crystal & space group & case & functional & remark & atomic volume [A^3/atom] & observed \\
\hline
rhombohedral HgK4P2 & #166 & - & r2SCAN & - & 35.8 & volume 35.78 Å³/atom (diffraction) \\
orthorhombic Cs2SiZn & #63 & - & PBEsol & - & 36.0 & - \\
laitakarite (Bi4Se3) & - & +2% isotropic strain within the (10-10) plane & r²SCAN+D3(BJ) & - & 31.3 & unstrained Bi4Se3 (R-3m): volume 30.08 Å³/atom (diffraction) \\
monoclinic Ag2Cu2Pt3 & #12 & - & EAM (force field) & - & 14.1 & - \\
orthorhombic Ag3Cu4Pt & #25 & -0.75% isotropic strain within the (010) plane & PBEsol & - & 13.8 & - \\
trigonal Pb3S6Se2Zn5 & #156 & - & PBEsol & - & 24.3 & - \\
GeSiC & I-4m2 & - & r2SCAN & - & 14.0 & - \\
rhombohedral Ge2Si7Sn5 & #160 & - & r2SCAN & - & 25.5 & - \\
orthorhombic GeLa6Pb2 & #38 & - & SevenNet-l3i5 (machine-learned potential) & doubtful & 33.2 & - \\
monoclinic Ge5Si2Sn7 & #8 & - & GFN1-xTB (tight binding) & - & 28.0 & - \\
hexagonal Ge4HfPd6 & #187 & - & r2SCAN & - & 15.9 & - \\
triclinic S4Se2Sn2W & #1 & ordered Cm structure & r²SCAN+rVV10 & - & 23.3 & - \\